Simulation summary

At the HSE06 level, In5N4P (space group R3m) (-0.75% uniaxial strain along [0001]) shows an electronic density of states near the Fermi level (within about 0.2 eV) of 0.059 states/eV per atom, a total energy per atom referenced to zero strain of 0.571 meV atom⁻¹ and a uniaxial stress (tension positive) of -1.402 GPa.
At the rSCAN level, F (space group P63/m) (at 2 GPa) shows a calculated direct gap E_g,dir of 3.895 eV.
According to SG4, Mg₂TiSnO₆ (space group R3, No. 146) has a relative permittivity ε_r (electronic contribution, averaged over directions) of 4.365, a long-wavelength refractive index n_∞ averaged over polarisation directions of 2.089 and a refractive index difference n_e − n_o of -0.208.
According to r2SCAN, Ti₃Cu (space group Pm3̄n, No. 223) (remark: doubtful: the average over energy may be far from the value at the Fermi level itself, and can even change the other way) has an electronic density of states near the Fermi level (within about 0.2 eV) of 1.137 states/eV per atom.
At the rVV10 level, ZnAg₃ (space group Pm3̄m, No. 221) shows an electronic density of states near the Fermi level (within about 0.2 eV) of 0.280 states/eV per atom and an avg. Fermi velocity v_F of 12.30 10⁵ m/s.
According to optB88-vdW, Sr2MoH2 (space group Fmmm) has an electronic density of states near the Fermi level (within about 0.4 eV) of 0.733 states/eV per atom, a spin polarization near E_F of -59.08 % and a largest local magnetic moment (spin contribution) of 3.018 μ_B.
According to r2SCAN, BaAgGa₃ (space group I4mm, No. 107) (+2.4% biaxial strain in the (001) plane) (remark: without LO-TO splitting) has a highest-frequency Γ mode without LO–TO splitting of 161 cm^-1.
According to PBEsol, MgCdZnSe₃ (space group P1, No. 1) has a Hill shear modulus of 18.53 GPa, a Hill Young's modulus E_H of 49.88 GPa, a highest Gamma-point phonon wavenumber of the calculated cell of 288.1 cm^-1, an excess enthalpy over a mechanical mixture of Cc Mg₂ZnSe₃ and Cc Cd₂ZnSe₃ of 0.249 meV atom⁻¹, a Hill-averaged Poisson ratio of 0.346 and a polycrystalline longitudinal sound velocity of 4.059 km/s.
According to PET-OMat-S (machine-learned potential), Ba₂MgSeO₆ (space group Fm3̄m, No. 225) has a bulk modulus B_0 of 121 GPa.
At the PBEsol level, Ra2Ba3SrSe6 (space group Cm) (remark: doubtful: it relaxed to a cell whose proportions differ from the given one's by over 8%) shows a calculated bandgap of 1.92 eV.
According to r²SCAN+SOC, Sr₆In₂GaSi₃ (space group C2, No. 5) has an atomic volume of 31.2 Å³ per atom.
According to PBEsol, La₃Al₄Ge₂ (space group P6̄2m, No. 189) (remark: doubtful) has a phonon-limited basal-plane resistivity at 300 K of 107.1 uOhm cm, a phonon-limited resistivity along the c axis at 300 K of 30.48 uOhm cm, a dimensionless electron–phonon coupling λ_el-ph of 0.231 and a mean free path of electrons at 300 K of 7.764 nm.
According to r2SCAN, Na2ZnSiSe2S2 (space group C2) has a bulk modulus B_0 of 29 GPa.
At the BEEF-vdW level, In₄Sb₃Bi (space group P4̄3m, No. 215) shows a calculated bandgap of 0.00 eV.
According to Stillinger-Weber (force field), Hg3Zn4Te7 (space group I-4m2) (remark: without LO-TO splitting) has a highest-frequency Γ mode without LO–TO splitting of 269 cm^-1.
At the r²SCAN+SOC level, Sc6As2PSe3 (space group C2/m) shows an atomic volume of 20.1 Å³ per atom.
According to r²SCAN-L, V6IrGe (space group Pm-3) has a calculated bandgap of 0.00 eV.
At the MACE-MPA-0+D3(BJ) (machine-learned potential) level, silver aluminium selenide (AgAlSe₂) (space group P4̄m2, No. 115) (+1.2% biaxial strain in the (001) plane) shows an atomic volume of 24.4 Å³ per atom. In the lab, unstrained AgAlSe2 (I-42d) shows a volume of 23.83 Å³/atom (diffraction).
According to SevenNet-l3i5 (machine-learned potential), Sr₂Pt₂Si₃Ge₃ (space group C2, No. 5) has a bulk modulus B_0 of 86 GPa.
According to r2SCAN, WAg₈ (space group I4/mmm, No. 139) has a ΔH_f of 0.35 eV per atom.
At the HSE06 level, Al4AsSbBi2 (space group P2/m) (at 0.5 GPa) shows an atomic volume of 23.0 Å³ per atom.
According to PBEsol+D3(BJ), Sr₃Zn₂P₄ (space group C2/m, No. 12) (remark: doubtful: it includes the strain energy of another functional's geometry) has a ΔH_f of -0.89 eV per atom.
At the PBEsol level, Cd₂Ag₃ (space group Immm, No. 71) (-4.5% uniaxial strain along [001]) shows an atomic volume of 17.6 Å³ per atom.
According to r²SCAN+D3(BJ), LaFCl₂ (space group R3m, No. 160) has an a of 4.168 Å, a lattice parameter c of 19.14 Å, a density of 3.957 g/cc, a mean nearest-neighbor separation of 2.697 Å and an average distance from F to its 3 nearest neighbors of 2.406 Å.